Calculated properties

Q: What does PBEsol give for rhombohedral Cd₂WGeO₆ (space group R3, #146)?
A: The formation enthalpy is -1.52 eV atom⁻¹.

Q: What does r2SCAN give for trigonal CdZnO₂ (space group P3m1, #156) (under biaxial strain of -1% in the (0001) plane)?
A: The perpendicular strain ε_⊥ along the (0001) normal is 0.958 %.

Task: estimate the PBEsol result for rhombohedral InGaAl₂O₆ (space group R3, #146).
Answer: ρ_calc 5.654 g/cm^3, avg. NN distance r_NN 1.922 Å, lattice constant a 5.035 Å, lattice parameter c 13.43 Å and average distance from the In site to its 6 nearest neighbors 2.172 Å

Q: What does PBEsol give for trigonal Ti₃Nb₃Al₂C₄ (space group P3̄m1, #164) (under biaxial strain of -1% in the (0001) plane)?
A: The electronic density of states near the Fermi level (within about 0.4 eV) is 0.301 states/eV per atom, the ΔE vs. the undeformed cell is 3.561 meV atom⁻¹ and the average of the two in-plane principal stresses (tension taken as positive) is -4.292 GPa.

Task: estimate the MACE-MPA-0 (machine-learned potential) result for monoclinic Al₂GeSiO₇ (space group Cm, #8).
Answer: frequency of the lowest Γ-point optical mode (negative values denote imaginary frequencies) 43.76 cm^-1

Task: estimate the LDA result for trigonal GaAlAsSb (space group P3m1, #156) (uniaxial [0001] strain of -1.6%) (remark: without LO-TO splitting).
Answer: ω_max(Γ) 333 cm^-1

Task: estimate the PBE result for shandite-type Ni3Pb2Se2 (space group R-3m) (+1.5% biaxial strain in the (10-10) plane, other dimensions held).
Answer: calculated E_gap 0.00 eV

Q: What does SevenNet-l3i5 (machine-learned potential) give for tetragonal HfTa₃NbC₅ (space group I4mm, #107) (under biaxial strain of -0.75% in the (100) plane)?
A: The atomic volume is 11.4 A^3/atom.

Q: What does MACE-MPA-0 (machine-learned potential) give for tetragonal GeZrTi₂O₈ (space group I4̄m2, #119)?
A: The formation enthalpy is -2.66 eV atom⁻¹.

Q: What does PBE give for tetragonal Ge₂SnTiO₆ (space group P4/mmm, #123)?
A: The frequency of the lowest Γ-point optical mode (negative values denote imaginary frequencies) is -239.0 cm^-1 and the average high-frequency dielectric constant is 8.330.

Q: What does GFN1-xTB (tight binding) give for an isolated sheet of AlB₃N₂P₂ (strained +3% along both in-plane axes)?
A: The ΔE vs. the undeformed cell is 19.82 meV atom⁻¹ and the mean normal membrane stress (tension positive) is 4.977 N/m.

Q: What does PBE give for rhombohedral W₆Cr₇ (space group R3̄m, #166) (under biaxial strain of -1.5% in the (0001) plane) (remark: doubtful: the average over energy may be far from the value at the Fermi level itself, and can even change the other way)?
A: The electronic density of states near the Fermi level (within about 0.4 eV) is 1.046 states/eV per atom.

Task: estimate the AM05 result for cubic CuAl (space group Pm3̄m, #221) (remark: doubtful: the cell is unstable against strain in DFT).
Answer: elastic tensor component C11 116.1 GPa, elastic tensor component C12 133.6 GPa and elastic tensor component C44 57.48 GPa

Q: What does PET-OMAD-S+D3(BJ) (machine-learned potential) give for monoclinic SnGeSiN₄ (space group Pm, #6)?
A: The frequency of the lowest Γ-point optical mode (negative values denote imaginary frequencies) is -37.67 cm^-1.

Q: What does PBE give for Lu2Cu9Cr3As7 (space group Pm)?
A: The total magnetic moment per atom is 0.16 μB/atom.

Q: What does r2SCAN+rVV10 give for rhombohedral Zn₃GeO₄ (space group R3m, #160) (under biaxial strain of +0.5% in the (0001) plane)?
A: The calculated minimum direct band gap is 0.984 eV.

Q: What does HSE03 give for MgSiN2 (space group P3m1)?
A: The calculated minimum direct band gap is 2.713 eV.
As measured, MgSiN2 (Pna21) has a smallest direct gap of 6.35 eV (film, optical transmittance).

Q: What does PBE+D3(BJ) give for trigonal Al₄TeSe₂S (space group P3m1, #156)?
A: The atomic volume is 25.1 A^3/atom.

Task: estimate the rev-vdW-DF2 result for an isolated sheet of TaMoSeTe₃ (uniaxial strain of +2% in the sheet plane, transverse to the shortest primitive vector).
Answer: electronic density of states near the Fermi level (within about 0.2 eV) 0.765 states/eV per atom, ΔE vs. the undeformed cell 3.404 meV atom⁻¹ and in-plane uniaxial stress (+ tensile, − compressive) 1.475 N/m

Q: What does Stillinger-Weber (force field) give for monoclinic Cd₇HgSe₈ (space group Cm, #8) (remark: without LO-TO splitting)?
A: The ω_max(Γ) is 257 cm^-1.

Q: What does LDA give for layered perovskite strontium orthotitanate (uniaxial [100] strain of +2%)?
A: The ΔE vs. the undeformed cell is 3.762 meV atom⁻¹ and the σ_uniaxial (tensile > 0) is 4.694 GPa.

Q: What does PBE+D3(BJ) give for BiSb3Se3Te3 (space group R3m) (remark: doubtful: the gap is so narrow that the bands may be inverted)?
A: The direction-averaged hole mass m_h (harmonic mean) is 0.105 m_0.

Q: What does r2SCAN give for Ba2MnFeO6 (space group P4/mmm) (+3% biaxial strain in the (001) plane, other dimensions held)?
A: The total magnetic moment per atom is 0.70 μB/atom.

Task: estimate the PBE0@PBE result for orthorhombic Ge₃SO₆ (space group Cmcm, #63) (at p = 2 GPa).
Answer: calculated minimum direct band gap 4.713 eV

Task: estimate the LDA result for rhombohedral PbSi₃C₄ (space group R3m, #160).
Answer: calculated E_gap 0.00 eV

Q: What does LDA give for monoclinic Ta₃Ru₃P₂ (space group Pm, #6)?
A: The electronic density of states near the Fermi level (within about 0.2 eV) is 0.408 states/eV per atom.

Q: What does PBEsol give for tetragonal Ca₃Zr₃Sn₂C₂ (space group P4̄m2, #115) (under biaxial strain of +0.5% in the (100) plane)?
A: The electronic density of states near the Fermi level (within about 0.2 eV) is 0.509 states/eV per atom, the ΔE vs. the undeformed cell is 0.631 meV atom⁻¹ and the average of the two in-plane principal stresses (tension taken as positive) is 1.037 GPa.

Task: estimate the revPBE result for rhombohedral ScGaO₃ (space group R3c, #161) (at p = 10 GPa).
Answer: atomic volume 10.5 A^3/atom

Q: What does SCAN give for BiSbS3 (space group Pmc21) (remark: doubtful)?
A: The electron band mass is 0.34 m_0.

Task: estimate the PBEsol+U result for monoclinic Cd₂Mn₃O₈ (space group C2/m, #12) (biaxially strained by +3% in the (010) plane, cell otherwise fixed).
Answer: maximum site-projected spin moment 3.013 μ_B

Q: What does PW91 give for orthorhombic strontium indium sulfide (space group Cccm, #66) (shear strain of +1.5% between the [010] and [100] directions)?
A: The electron band mass is 0.28 m_0.

Task: estimate the PBE result for trigonal KTlCl₂ (space group P3̄m1, #164).
Answer: electron band mass 0.46 m_0